{"formula": "BiSbSe₂Te", "sg": "Cm", "xc": "HSE06+D3(BJ)", "calculated band gap [eV]": 0.39, "experimental value": "BiSbSe2Te (alloy, R-3m): band gap 0.16 eV (300 K, onset of infrared transmittance)"}
{"formula": "SnPbHgO₂Cl₂", "sg": "Cm", "xc": "PBEsol", "calculated band gap [eV]": 1.85}
{"formula": "Co-Hf-V compound Co₄Hf₃V", "sg": "Im3̄m", "xc": "TPSS", "net moment [μB/atom]": 0.65}
{"formula": "Sc₂SeS", "sg": "R3m", "xc": "PBEsol", "volume [Å³/atom]": 18.3}
{"formula": "Mg-Pt-Au-Ga compound Mg₄Pt₃AuGa₂", "sg": "C2", "xc": "r2SCAN+SOC", "density of states within about 0.4 eV of the Fermi level [states/eV per atom]": 0.300}
{"formula": "SrMgO2", "sg": "P4/mmm", "xc": "MACE-MPA-0 (machine-learned potential)", "elastic constant C44 [GPa]": 73.20, "Poisson's ratio (Hill average)": 0.220, "longitudinal speed of sound in a polycrystal [km/s]": 6.865, "transverse speed of sound in a polycrystal [km/s]": 4.113, "elastic Debye temperature [K]": 556.9}
{"formula": "RbCsMgBr4", "sg": "I4mm", "xc": "PBEsol", "shear modulus (Hill average) [GPa]": 7.76, "Young's modulus (Hill average) [GPa]": 20.29, "elastic constant C11 [GPa]": 34.59, "elastic constant C12 [GPa]": 8.02, "elastic constant C13 [GPa]": 9.80, "elastic constant C33 [GPa]": 33.00}
{"formula": "VCr3Se5S", "sg": "P1", "xc": "PBEsol", "bulk modulus [GPa]": 58}
{"formula": "gallium aluminum nitride (GaAl₂N₃)", "sg": "P4/nmm", "case": "+2.4% biaxial strain in the (110) plane", "xc": "DD-RSH-CAM", "calculated band gap [eV]": 3.79, "experimental value": "GaAl2N3 (alloy, P63mc): band gap 4.87 eV (film, optical transmittance and reflectance)"}
{"formula": "Ba-Ga compound Ba₂Ga", "sg": "I4/mcm", "xc": "PET-MAD-S 1.6 (machine-learned potential)", "elastic constant C44 [GPa]": 9.20, "Poisson's ratio (Hill average)": 0.250, "longitudinal speed of sound in a polycrystal [km/s]": 2.689, "transverse speed of sound in a polycrystal [km/s]": 1.552, "elastic Debye temperature [K]": 145.3}
{"formula": "Ta-Ir-Co compound TaIrCo₄", "sg": "F4̄3m", "xc": "HSE06", "volume [Å³/atom]": 12.7}
{"formula": "EuAgSF", "sg": "P4/nmm", "xc": "HSE06", "volume [Å³/atom]": 18.9}
{"formula": "Ba-Mg-Cu compound BaMgCu", "sg": "P6̄m2", "xc": "HSE06", "density of states within about 0.2 eV of the Fermi level [states/eV per atom]": 0.567, "mean Fermi velocity [10⁵ m/s]": 5.839}
{"formula": "NbMo4Si", "sg": "Amm2", "case": "+1% uniaxial strain along [001]", "xc": "PBEsol", "lowest optical phonon at the zone centre (negative if imaginary) [cm⁻¹]": 97.69}
{"formula": "LuZn₂SbSO₅", "sg": "P1", "xc": "r2SCAN", "energy of formation [eV/atom]": -1.93}
{"formula": "ZrSnSe3Te", "sg": "P3m1", "xc": "HISS", "density of states within about 0.2 eV of the Fermi level [states/eV per atom]": 0.085}
{"formula": "magnesium zinc oxide (MgZnO₂)", "sg": "P6̄m2", "xc": "PBEsol", "lowest optical phonon at the zone centre (negative if imaginary) [cm⁻¹]": 197.2, "mean lattice thermal conductivity at 300 K [W/(m K)]": 28.03, "lattice thermal conductivity across the c axis at 300 K [W/(m K)]": 22.86, "lattice thermal conductivity along the c axis at 300 K [W/(m K)]": 38.37, "mean lattice thermal conductivity at 300 K with a single isotope of each element [W/(m K)]": 29.10}
{"formula": "Sr-Zn-Bi compound SrZn₂Bi₂", "sg": "P3̄m1", "xc": "BEEF-vdW", "density of states within about 0.2 eV of the Fermi level [states/eV per atom]": 0.101}
{"formula": "zirconium titanium oxide (Zr₃TiO₈)", "sg": "P4̄3m", "case": "-1.6% biaxial strain in the (001) plane", "xc": "HSEsol", "calculated smallest direct gap [eV]": 5.135}
{"formula": "scandium oxide (Sc₂O₃)", "sg": "C2/m", "xc": "r2SCANh", "calculated smallest direct gap [eV]": 5.455, "experimental value": "Sc2O3 (cubic, Ia-3): band gap 6.0 eV"}
{"formula": "Mg-Ti-Au compound MgTiAu₄", "sg": "Cmmm", "xc": "HSE06", "calculated band gap [eV]": 0.00}
{"formula": "gallium boride (GaB₂)", "sg": "P6/mmm", "case": "on the lattice of AlB2", "xc": "PET-OMat-S (machine-learned potential)", "remark": "without LO-TO splitting", "top optical phonon [cm-1]": 913}
{"formula": "AlBP₂", "sg": "P4̄m2", "case": "-1.5% uniaxial strain along [110], other dimensions held", "xc": "HSE06", "calculated smallest direct gap [eV]": 1.497}
{"formula": "Pd-Mn compound PdMn₇", "sg": "Fm3̄m", "xc": "LDA", "remark": "doubtful", "energy of formation [eV/atom]": 0.10}